Simulation summary

Within B3PW91, ordered AlP0.5Sb0.5 in P-4m2 is found to have a theoretical E_g of 1.67 eV.
NbSr3LiO6 in R-3c was studied in PBE, where its atomic volume equals 14.4 Å³/atom.
Fe5Co3 in Im-3m (+1.6% biaxial strain in the (001) plane) was studied in r2SCAN+rVV10, where its magnetization M equals 2.37 Bohr magnetons per atom.
PdK2Cl4 in P4/mmm was studied in PBEsol, where its electron effective mass m* equals 0.99 m0.
ordered Ge0.7Si0.3 in R3m (biaxially strained by +0.8% in the (10-10) plane) was studied in PET-OMat-S (machine-learned potential), where its elastic strain energy equals 1.357 meV per atom and its avg. in-plane stress (+ = tension) equals 1.176 GPa.
Within r2SCAN, Ta2S5 in I4/mmm is found to have an electronic DOS in a window of about ±0.2 eV centered on the Fermi energy of 0.412 states/eV per atom.
Pd4Pt2Si3 in Amm2 was studied in r2SCAN, where its density ρ equals 11.57 g/cc, its mean nearest-neighbour (NN) spacing equals 2.445 Å, its unit-cell parameter a equals 3.612 Å, its b-axis length equals 11.18 Å, its cell length c equals 6.401 Å and its average distance from the Pt site to its 11 nearest neighbors equals 2.726 Å.
InMgP2C2 in Pmm2 was studied in PBE (remark: doubtful: it includes the strain energy of another functional's geometry), where its formation energy from the elements equals 0.34 eV atom⁻¹.
Within PBE, Zr2ScKO6 in Amm2 is found to have an atomic volume of 14.4 Å³/atom.
Within rigid-ion Morse (force field), GeSi2O6 in C222 (biaxially strained by -0.5% in the (001) plane) is found to have an atomic volume of 14.8 Å³/atom.
Within MACE-MPA-0 (machine-learned potential), Ni2CoRuSi8 in R-3m is found to have a VRH shear modulus G of 39.11 GPa, an isotropic Young's modulus in the Voigt–Reuss–Hill (VRH) scheme of 108.9 GPa, a c11 of 214.4 GPa, a c12 of 135.9 GPa, a c13 of 140.2 GPa and a c33 of 260.0 GPa.
Within LDA, Al3Ga3Au2Ir2 in Pm (uniaxially strained by +0.8% along [001]) is found to have a unit-cell parameter a of 5.170 Å, a b-axis length of 4.216 Å, a cell length c of 7.411 Å, a density ρ of 10.99 g/cc, a mean nearest-neighbour (NN) spacing of 2.510 Å and a shortest bond length from Au to its first coordination sphere of 2.469 Å.
ZrSrO3 in Cmcm was studied in HSE06, where its theoretical smallest valence-to-conduction band gap at the same k-point equals 5.165 eV.
Within HSE06@PBE, ordered GeS0.5Te0.5 in Cm (biaxially strained by -1% in the (100) plane) is found to have a theoretical E_g of 0.79 eV.
AgCuCo2Nb2 in Pmma (applied [100]–[010] shear of +1.5%) was studied in PBEsol, where its magnetization M equals 0.17 Bohr magnetons per atom.
CdZnS2 in R3m was studied in optB88-vdW, where its atomic volume equals 23.2 Å³/atom.
Within PBE+D3(BJ), RbO3Cl in R3m (uniaxially strained by -0.8% along [1-100]) is found to have an average electronic part of the relative permittivity of 2.292 and a n_avg (long-wavelength limit, mean over directions) of 1.514. As measured, unstrained RbO3Cl (R3m) has a refractive index of 1.572 (powder, at 589 nm, in the basal plane, grain immersion in white light).
Within PBE, ilmenite-type MgSnO3 in R-3 is found to have an atomic volume of 11.7 Å³/atom.
Within RPBE+D3, ordered InSe0.5S0.5 in P-3m1 (remark: without LO-TO splitting) is found to have a highest optical phonon frequency at Γ of 267 1/cm.
Within MACE-MPA-0+D3(BJ) (machine-learned potential), MoWS3Te in P3m1 (biaxially strained by -1.5% in the (0001) plane) is found to have an elastic strain energy of 7.342 meV per atom and an avg. in-plane stress (+ = tension) of -4.219 GPa.
HfGeO4 in P-421m was studied in SevenNet-0 (machine-learned potential), where its K_0 equals 198 GPa. Measurements on HfGeO4 (I41/a) find a bulk modulus of 242 GPa.
Zr4Mn3CaO12 in Im-3 was studied in PBE+U, where its unit-cell parameter a equals 7.971 Å.
Mo4Ta3Ti in Cmm2 (biaxially strained by +0.5% in the (010) plane) was studied in r2SCAN, where its electronic DOS in a window of about ±0.2 eV centered on the Fermi energy equals 0.899 states/eV per atom, its elastic strain energy equals 0.794 meV per atom and its avg. in-plane stress (+ = tension) equals 1.403 GPa.
Within MACE-MPA-0 (machine-learned potential), ZnPd5Se in P4/mmm is found to have a softest optical mode frequency at q = 0 (negative if unstable) of 76.50 1/cm.
Ge7C in P-43m (biaxially strained by -1.5% in the (001) plane) was studied in PBEsol, where its theoretical E_g equals 0.00 eV.
Within PET-OMAD-S (machine-learned potential), Al5Zn2Cu3 in Cm (uniaxially strained by +2.4% along [001], zero transverse strain) is found to have an elastic strain energy of 3.198 meV per atom and a σ_uniaxial (tensile > 0) of 2.805 GPa.
Cr4Rb2O7 in Cm was studied in r2SCAN, where its magnetization M equals 0.92 Bohr magnetons per atom.
Within PBE, HfV2TiSi8 in Cm (on the lattice of HfZr2TiSi8) is found to have an electronic DOS in a window of about ±0.4 eV centered on the Fermi energy of 0.543 states/eV per atom.
Within PBE, Pb3ZrTi2O9 in P4mm (-1% biaxial strain in the (001) plane) is found to have a theoretical smallest valence-to-conduction band gap at the same k-point of 2.201 eV.
CrBiO3 in R32 (uniaxially strained by -3% along [0001], zero transverse strain) was studied in PBE0, where its largest on-site spin moment equals 2.453 Bohr magnetons. Experimentally, unstrained CrBiO3 (C2/c) has an ordered moment of 2.55 μB (for Cr, by neutron diffraction).
Ga2AlP3 in I-4m2 was studied in PW91 (remark: doubtful: it includes the strain energy of another functional's geometry), where its formation energy from the elements equals -0.49 eV atom⁻¹.
Within PET-OMat-S (machine-learned potential), zinc blende ZnO (remark: without LO-TO splitting) is found to have a highest optical phonon frequency at Γ of 362 1/cm. In the lab, ZnO (P63mc) shows a highest zone-centre phonon of 551.7 cm⁻¹ (single crystal, 10 K, inelastic neutron scattering).